Formula  Space group  Functional  Result  expt.
orthorhombic Ba2SiO4  Pnma  r2SCAN+rVV10  average volume per atom 15.7 Å^3/atom  volume = 15.84 Å³/atom (diffraction)
Sn3SbTe2  Pnma  r2SCAN+rVV10  bulk elastic modulus 49 GPa  -
Zn2Co3O8  P4_332  DFT-r2SCAN  average volume per atom 10.1 Å^3/atom  -
Y3N2  R-3m  r2SCAN+D4  formation energy -1.59 eV atom⁻¹  -